C6H12N2O8S2 (P-1): calculated and measured properties

Volume: calculated: r²SCAN+rVV10 9.37 Å³/atom | lab: 9.62 Å³/atom (100 K, diffraction)